Simulation summary

[PET-MAD-S 1.6 (machine-learned potential)] AgInSiSe4 (#82): volume per atom = 26.0 Å³ per atom
[PET-OMAD-S (machine-learned potential)] In2GaAlO6 (#187), under 20 GPa: volume per atom = 10.3 Å³ per atom
[SevenNet-l3i5 (machine-learned potential)] TiTaC (#109): volume per atom = 13.7 Å³ per atom
[PET-OMAD-S (machine-learned potential)] L10 TiIr: volume per atom = 14.6 Å³ per atom [measured: volume = 14.74 Å³/atom (diffraction)]